First-principles data

cobalt disilicide (space group Pnnm)
functional: DFT-r2SCAN
volume: 13.1 Å³/atom
experiment: CoSi2 (Fm-3m): volume = 12.87 Å³/atom (diffraction)

B19 TiAu
functional: DFT-PBEsol
net moment: 0.26 μB/atom

Au₄CuSn₄ (space group I4̄2m)
functional: DFT-PBEsol
energy of formation: -0.11 eV/atom

tetragonal CsAuBr₃ perovskite (space group I4/mmm), -1.6% (001) biaxial strain
functional: DFT-r2SCAN
mean electron mass: 0.15 m_e

WAl₂ (space group I4/mmm)
functional: DFT-r2SCAN
density: 8.680 g/cm³
mean distance to the nearest neighbour: 2.682 Å
lattice constant a: 3.219 Å
lattice constant c: 8.783 Å
mean distance from the W site to its 14 nearest neighbours: 2.877 Å

arsenic monosulfide (space group C2/c), 3 GPa
functional: DFT-r2SCAN
theoretical smallest direct gap: 1.397 eV

Ag6AsPO8 (space group R3)
functional: DFT-r2SCAN
hole mass (harmonic mean over directions): 2.070 m_e

Ti₄RuRh (space group P4/mmm)
functional: SevenNet-0 (machine-learned potential)
volume: 15.5 Å³/atom

SrCu₂O₃ (space group Cmmm)
functional: RPA@r2SCAN
energy of formation: -1.48 eV/atom

LuBiC₃N₆ (space group R3), +1% (0001) biaxial strain
functional: DFT-PBEsol
volume: 16.5 Å³/atom

K2Al2S3Te (space group C2)
functional: PET-OMat-S (machine-learned potential)
remark: without LO-TO splitting
top optical phonon: 423 cm-1

LiBi (space group Pm-3m)
functional: DFT (LDA)
volume: 22.0 Å³/atom

HgZnSeTe (space group P3m1)
functional: PBEsol0
theoretical smallest direct gap: 0.886 eV

Ti₂CoNi₂Si₄ (space group P3̄m1)
functional: DFT-r2SCAN
energy of formation: -0.54 eV/atom

orthorhombic potassium niobium oxide, 5 GPa
functional: vdW-DF2
theoretical smallest direct gap: 2.598 eV

Na₃CrH₆ (space group C2/m), -1% (001) biaxial strain
functional: DFT-HSE06
volume: 11.2 Å³/atom

NiCo6Ag (space group P4/mmm)
functional: MACE-MPA-0 (machine-learned potential)
remark: without LO-TO splitting
top optical phonon: 237 cm-1

Pd₇Cu (space group Fm3̄m)
functional: BEEF-vdW
density of states within about 0.2 eV of the Fermi level: 1.716 states/eV per atom
shear modulus (Hill average): 41.25 GPa
Young's modulus (Hill average): 112.8 GPa
elastic constant C11: 172.0 GPa
elastic constant C12: 126.7 GPa
elastic constant C44: 61.61 GPa

Pd₆BiTe₂ (space group I4mm)
functional: TM
remark: doubtful: it includes the strain energy of another functional's geometry
energy of formation: -0.32 eV/atom

Ba₂ZrSnO₆ (space group P4/mmm)
functional: DFT-PBEsol
static permittivity: 34.0

ZrTiPd₂Cu₂Al₂ (space group P4̄m2), +0.75% [001] uniaxial strain
functional: DFT-r2SCAN
theoretical band gap: 0.00 eV

CrNiAl2 (space group P4/mmm)
functional: DFT-r2SCAN
net moment: 0.62 μB/atom

Fe₆Cu₃PdRu₂ (space group P4/mmm)
functional: DFT-r2SCAN
net moment: 1.39 μB/atom

BaAg₂VTeS₂Se (space group P1), constrained to the BaAg₂HfTeS₂Se lattice
functional: DFT (LDA)
density of states within about 0.2 eV of the Fermi level: 0.430 states/eV per atom
spin polarisation near the Fermi level: 99.71 %
largest spin moment on one atom: 1.106 μB

V₂AgO₆ (space group P1̄)
functional: DFT-r2SCAN
mean electron mass: 2.81 m_e

CdZn₃O₄ (space group P4̄m2)
functional: DFT-PBEsol
theoretical smallest direct gap: 0.177 eV
experiment: CdZn3O4 (alloy, P63mc): band gap = 2.46 eV (film, near-band-edge luminescence)

Li2HgSiS3Se (space group Cm)
functional: DFT-PBEsol
density: 4.124 g/cm³
mean distance to the nearest neighbour: 2.270 Å
lattice constant a: 7.846 Å
lattice constant b: 7.753 Å
lattice constant c: 6.742 Å
β of the conventional cell: 124.9 °

ramsdellite titania, -1.2% [001] uniaxial strain
functional: GFN1-xTB (tight binding)
theoretical band gap: 1.96 eV
experiment: unstrained TiO2 (phase not stated): band gap = 3.0 eV (298 K)

ScAgCu₂F₈ (space group I4̄), +3.6% (001) biaxial strain
functional: SCAN+rVV10
largest spin moment on one atom: 0.798 μB

Ru3GaC (space group Pm-3m)
functional: MACE-MPA-0 (machine-learned potential)
volume: 12.9 Å³/atom

MnCoGe (space group P6₃/mmc)
functional: DFT-PBEsol
density of states within about 0.2 eV of the Fermi level: 0.796 states/eV per atom
spin polarisation near the Fermi level: -11.63 %
largest spin moment on one atom: 2.487 μB
experiment: ordered moment = 2.4 μB (hexagonal Ni2In-type, for Mn, NMR)

9R-barium germanate
functional: rigid-ion Morse (force field)
shear modulus (Hill average): 69.32 GPa
Young's modulus (Hill average): 176.9 GPa
elastic constant C11: 219.6 GPa
elastic constant C12: 89.47 GPa
elastic constant C13: 57.25 GPa
elastic constant C33: 350.6 GPa